First-principles data

At the HSE06 level, HfSn3S7Se (R3m) (-2.4% biaxial strain in the (0001) plane) shows a calculated minimum direct energy gap of 1.471 eV, a harmonic mean of the directional hole effective masses of 0.765 m_0, a strain energy E_s of 9.404 meV per atom and an average of the two in-plane principal stresses (tension taken as positive) of -2.649 GPa.
According to PBEsol, FeGa2 (Fddd) (remark: doubtful: the gap is so narrow that the bands may be crossed or inverted) has a calculated minimum direct energy gap of 0.664 eV.
According to AM05, B3 aluminium arsenide ((001) biaxial strain, ε_∥ = -3%, ε_⊥ = 0) has a calculated minimum direct energy gap of 2.268 eV. Measurements on unstrained AlAs (F-43m) find a smallest direct gap of 3.02 eV (300 K).
According to HSE06, C26H18N4Ni (Cmc2_1) (under an applied pressure of 6 GPa) has a calculated minimum direct energy gap of 1.758 eV and a harmonic mean of the directional hole effective masses of 1.221 m_0.
According to rSCAN, IrSbTe (P2_13) ((111) biaxial strain, ε_∥ = +2%, ε_⊥ = 0) has a calculated minimum direct energy gap of 1.297 eV.
At the r2SCAN+D3(BJ) level, La2Na2SbCl5 (I4/mmm) shows a calculated minimum direct energy gap of 0.284 eV.
At the WC level, Ga5PAs4 (Imm2) (+1.5% biaxial strain in the (001) plane) shows a calculated minimum direct energy gap of 0.513 eV. In the lab, unstrained Ga5PAs4 (alloy, F-43m) shows a band gap of 1.62 eV (300 K).
At the MN12-SX level, GeSi3 (P3m1) shows a calculated minimum direct energy gap of 1.250 eV.
At the HSE06+D3 level, carbon bisulfide (CS2) (Cmce) (under an applied pressure of 2 GPa) shows a calculated minimum direct energy gap of 3.598 eV.
At the PBEsol level, Ga2Si2O7 (C2/m) (lattice parameters set to In2Si2O7 values) shows a calculated minimum direct energy gap of 2.061 eV.
According to HSE06, Sn3ZrS7Se (R3m) has a calculated minimum direct energy gap of 1.541 eV.
According to HSE06, Na2SiN2 (C2/m) (remark: doubtful) has a calculated minimum direct energy gap of 1.335 eV and a harmonic mean of the directional hole effective masses of 1.962 m_0.